Computed values

Crystal & Symmetry & System & Functional & Remark & Result & experimental value \\
\hline
monoclinic Fe2Co5 & C2/m, No. 12 & (100) facet, 8.1 Å film & DFT-PBE & - & work function 4.44 eV & - \\
trigonal MgZnSSe & P3m1, No. 156 & (11-20) facet, 10.1 Å film & MACE-MPA-0+D3(BJ) (machine-learned potential) & - & γ_surf 0.53 J m-2 & - \\
monoclinic Mg2CdO3 & C2/m, No. 12 & (100) facet, 19.8 Å film & DFT-r2SCAN & doubtful: it includes the strain energy of another functional's geometry & γ_surf 0.73 J m-2 & - \\
orthorhombic La2GaAl2As & Imm2, No. 44 & (010) facet, 4.3 Å film & DFT-PBEsol & - & γ_surf 1.05 J m-2 & - \\
cubic SnGe & F-43m, No. 216 & - & PET-OMAD-S (machine-learned potential) & - & average volume per atom 28.5 Å^3/atom & - \\
wurtzite ZnSe & P63mc & - & DFT (LDA) & - & average volume per atom 22.2 Å^3/atom & volume = 22.39 Å³/atom (diffraction) \\
α-cristobalite-like carbon dioxide & - & B_C, 25% B & DFT-PBE & - & total spin moment ms of the cell 0.944 μ_B; max. atomic spin moment ms 0.091 μ_B & - \\
triclinic Al5InP2As3Sb & P1, No. 1 & - & DFT-PBE & - & reciprocal of the direction-averaged inverse hole effective mass 0.270 mₑ; shear modulus (VRH average) 36.05 GPa; modulus of elasticity (Hill average) 91.20 GPa; highest zone-center phonon frequency of the computed cell 404.9 cm-1; mixing enthalpy with respect to Cm Al6P2As3Sb and Cm In6P2As3Sb -2.511 meV per atom; polycrystalline Poisson's ratio ν (Hill average) 0.265 & - \\